First-principles data

Within r²SCANh, trigonal Tl2PtF6 (No. 164) (remark: doubtful: the step to a band edge, which was taken from another method's bands, may not hold here) is found to have an E_onset (α = 10 μm⁻¹) of 3.722 eV, a reflectivity at 589 nm of 10.24 %, a real part of the complex refractive index at 589 nm of 1.941, a real part of the complex refractive index at 193 nm of 2.539 and an imaginary part of the refractive index at 193 nm of 0.307.
Within Tersoff (force field), monoclinic Si7C (No. 6) (biaxially strained by +1% in the (100) plane) is found to have an average volume per atom of 17.2 Å3/atom.
Within r²SCAN+D3(BJ), triclinic C18H4Cl4As4S4 (No. 2) (-3% uniaxial deformation along [001]) (remark: doubtful) is found to have a reciprocal of the direction-averaged inverse hole effective mass of 2.421 m₀.
Within DFT (LDA), rhombohedral In2ZnLi (No. 166) (remark: doubtful) is found to have an avg. Fermi velocity vF of 8.613 10⁵ m/s.
MnCd2 (P4/mmm) (on the lattice of MnAl2) was studied in PET-OMat-S (machine-learned potential), where its elastic stiffness c44 equals 119.3 GPa, its ν_VRH equals 0.355, its polycrystalline longitudinal elastic wave velocity vl equals 6.418 km s⁻¹, its transverse acoustic velocity vT in polycrystalline form equals 3.044 km s⁻¹ and its θD from the mean sound velocity equals 404.6 K.
monoclinic GeSc2S4 (No. 12) was studied in PET-MAD-S 1.6 (machine-learned potential), where its K0 equals 57 GPa.
Within DFT (PBEsol), orthorhombic GaRhZr (No. 62) is found to have a frequency of the lowest Γ-point optical mode (negative values denote imaginary frequencies) of 73.53 1/cm.
Within hybrid DFT (HSE06), cubic Pd2ZrMg (No. 225) is found to have an average volume per atom of 17.3 Å3/atom.
TaMoAsP (Imm2) (+0.75% uniaxial strain along [100]) was studied in r²SCAN+rVV10, where its density of states N(E) averaged over approximately EF ± 0.2 eV equals 0.356 states/eV per atom and its avg. Fermi velocity vF equals 5.073 10⁵ m/s.
Within DFT (LDA), tetragonal Cu5MnP (No. 123) is found to have a magnetic moment of 0.58 μB per atom.
Within PET-OMat-S+D3(BJ) (machine-learned potential), MgZnHg4Se6 (Cm) is found to have an average volume per atom of 27.6 Å3/atom.
orthorhombic Cr2B (+3% uniaxial deformation along [100]) was studied in PET-MAD-S 1.6 (machine-learned potential), where its average volume per atom equals 9.4 Å3/atom. Experiment gives unstrained Cr2B (I4/mcm) a volume of 9.67 Å³/atom (diffraction).
monoclinic Pb2Ge3C (No. 8) was studied in DFT (PBEsol), where its density of states N(E) averaged over approximately EF ± 0.2 eV equals 0.153 states/eV per atom.
tetragonal Co2Y2LaB2C3 (No. 139) was studied in DFT (PBEsol), where its ΔHf equals -0.27 eV atom⁻¹.
Ti6IrCo (I4/mmm) (+2.25% shear strain between [110] and [001]) was studied in PBEsol+DMFT, where its long-time d-shell moment in the paramagnet (maximum over sites) equals 0.510 Bohr magnetons, its largest instantaneous d-electron local moment equals 1.672 Bohr magnetons and its quasi-particle mass in units of the bare band mass equals 1.358.
BaSr3O4 (Cmmm) was studied in HSE12, where its calculated minimum direct energy gap equals 4.622 eV and its reciprocal of the direction-averaged inverse hole effective mass equals 1.171 m₀.